## PbGeSi4 (Cm, #8)
DFT-r2SCAN results
lowest ω_opt(Γ) (< 0 if imaginary): 66.59 1/cm
lattice thermal conductivity at room temperature, averaged over x, y and z: 24.77 W/m-K
direction-averaged lattice contribution to the thermal conductivity at room temperature with every element isotopically pure: 25.75 W/m-K

## PbHg3ZnTe5 (R3m, #160), constrained to the CdHg3ZnTe5 lattice
DFT-HSE06 results
calculated lowest direct bandgap: 0.869 eV

## CaGe (Cmcm, #63)
DFT-HSE06 results
remark: without LO-TO splitting
highest phonon wavenumber at q = 0 (without LO–TO splitting): 227 1/cm

## Si2ZrTiO8 (Cmm2, #35)
DFT-PBEsol results
calculated lowest direct bandgap: 1.805 eV

## Al4SbPBi2 (I-4, #82)
DFT-r2SCAN results
CBM effective mass: 0.13 mₑ

## Hg2Be3S2Te3 (Imm2, #44)
DFT-r2SCAN results
remark: without LO-TO splitting
highest phonon wavenumber at q = 0 (without LO–TO splitting): 521 1/cm

## Sc6RhP2 (P-62m, #189)
PET-OMat-S (machine-learned potential) results
lowest ω_opt(Γ) (< 0 if imaginary): 55.42 1/cm

## Ga6P4AsSb (P3m1)
LAK results
remark: doubtful: it includes the strain energy of another functional's geometry
ΔEf: -0.44 eV atom⁻¹

## Ta4Mo3Pt (Pmmm, #47)
DFT-HSE06 results
calculated E_gap: 0.00 eV

## RhIr2Al4 (R-3m, #166)
DFT-PBEsol results
remark: without LO-TO splitting
highest phonon wavenumber at q = 0 (without LO–TO splitting): 364 1/cm

## Ag3Sb (Pmmn, #59), biaxial ε∥ = +2.25%, (010) plane
vdW-DF-cx results
average volume per atom: 19.6 Å^3/atom
measured: unstrained Ag3Sb (Pmmn): volume 19.03 Å³/atom (diffraction)

## stannite-type Cu2ZnGeTe4, +1.5% [100] uniaxial strain
PET-MAD-S 1.6 (machine-learned potential) results
lowest ω_opt(Γ) (< 0 if imaginary): 59.21 1/cm

## Mg3Hg3Se5Te (P3m1, #156)
DFT-HSE06 results
calculated lowest direct bandgap: 0.330 eV
harmonic average of the effective mass of holes over crystal directions: 0.206 mₑ

## BaRhZn2 (R3m, #160)
DFT-PBEsol results
ΔEf: -0.30 eV atom⁻¹

## HfSnS2Se2 (Cm, #8)
r²SCAN+D3(BJ) results
lowest ω_opt(Γ) (< 0 if imaginary): 42.63 1/cm

## In3GaSbAs3 (P3m1)
DFT-PBEsol results
ΔEf: -0.14 eV atom⁻¹